[MACE-MPA-0 (machine-learned potential)] BiNbO4 [Pnna]: volume = 14.7 Å³ per atom; vs experiment: volume 13.83 Å³/atom (diffraction)